crystal	symmetry	system	observed	theory	result
KLaZrO4	P-42_1m	-	-	r2SCAN	volume per atom 16 Å3/atom
KGe2N3	Cmc21	-	-	r2SCAN	computed band-gap energy 2.3 eV
LaPd2Ga	Pnma	(001) face	-	r2SCAN	E_surf 1.1 J/m2
BiSb3Se6	Pmc2_1	-	-	r2SCAN+rVV10	total magnetic moment per atom 0.0 μB/atom
CaPb2O2Br2	C2/m	-	-	rev-vdW-DF2	computed minimum direct band gap 2.47 eV
type-A IrSi2/Si interface with a doping concentration of 3 × 10²⁰ cm⁻³	-	-	-	PBE	ideal work of adhesion 2.16 J/m2
ScNi4Sn	F-43m	(100) surface	-	RPBE	oxygen adsorption energy calculated with the RPBE functional -0.73 eV
BaZrPt2	Pmmn	-	-	r2SCAN+rVV10	total magnetic moment per atom 0.0 μB/atom
Cs2Ba5Au10Sn2	R-3m	-	-	PBE	total magnetic moment per atom 0.0 μB/atom
Li3CuO2	R32	-	-	r2SCAN	formation energy from the elements -1.4 eV atom⁻¹
Sr2RhIr3	R-3m	-	-	r2SCAN	largest atomic magnetic moment 0.21 μB; magnetization 0.00 T; absolute DOS spin polarization at EF 0.0 %; E(lowest non-FM order) − E(FM) -3 meV per magnetic atom
chromium disilicide (CrSi2)	I4/mmm	(001) face, spin-unpolarized	-	PBE	E_surf 2.4 J/m2
LaNiCu	P-6m2	-	-	r2SCAN	mass density 7.29 g cm⁻³; energy relative to competing phases 18 meV per atom; cohesive energy Ec 4.38 eV atom⁻¹; Fermi-level density of states 0.65 per eV per atom
uranium tetraaluminide (UAl4)	Imma	interstitial H atom	-	r2SCAN	binding energy for single-H insertion -0.11 eV; change in cell volume induced by one extra hydrogen atom 1.4 Å3; ΔM_tot of the cell on adding one H atom 0.07 μB
CsAgSc2S4	R3m	-	-	r2SCAN	total magnetic moment per atom 0.0 μB/atom
LiGdPt2P2	P-3m1	(11-21) face	-	RPBE	nitrogen adsorption energy calculated with the RPBE functional -0.31 eV
Ba2AuI2	R-3m	-	-	rev-vdW-DF2	mass density 5.37 g cm⁻³; energy relative to competing phases 180 meV per atom; Fermi-level density of states 0.70 per eV per atom
Rb3PSe4	Pnma	-	-	r2SCAN+rVV10	volume per atom 33 Å3/atom
LiInS2	Pna21	-	band gap = 3.57 eV (orthorhombic)	r2SCAN	computed minimum direct band gap 2.76 eV
BaAgP	P6_3/mmc	-	-	r2SCAN	formation energy from the elements -0.9 eV atom⁻¹
rhodium vanadate (RhVO4)	Cmcm	-	-	r2SCAN	energy relative to competing phases -41 meV per atom
trinickel boride (Ni3B)	I-4	-	-	r2SCAN	total magnetic moment per atom 0.0 μB/atom
TlNi2Se2	I4/mmm	-	volume = 20.28 Å³/atom (diffraction)	PBE	volume per atom 21 Å3/atom
K2ZnGe2O6	C2221	-	-	r2SCAN	total magnetic moment per atom 0.0 μB/atom